crystal; space group; case; functional; cell volume per atom [A^3/atom]; experimental value
moly disulfide; P4₂/mnm, No. 136; -; LDA; 17.7; MoS2 (R3m): volume 17.61 Å³/atom (diffraction)
AuNbTi₂; Fm-3m, No. 225; -; HSE; 16.4; -
Pd₆Ge₂Si; P-6, No. 174; -; HSE; 14.7; -
In₃Pd₂Au; P4/mmm, No. 123; -; PET-MAD-S 1.6 (machine-learned potential); 18.3; -
ZrGeO4; I41/a; -; GGA-PBEsol; 10.4; volume 10.41 Å³/atom (diffraction)
pseudowollastonite-type strontium metasilicate; -; (100) biaxial strain, ε = -0.8%; PET-OMAD-S (machine-learned potential); 14.6; unstrained SrSiO3 (C2/c): volume 14.92 Å³/atom (293 K, diffraction)
PtSnTiS₆; R3, No. 146; under 2 GPa; r²SCAN+D3(BJ)+SOC; 19.7; -
Hg₂Cd₃Se₅; I-4m2, No. 119; uniaxial [100] strain of -2%; GGA-PBEsol; 28.2; -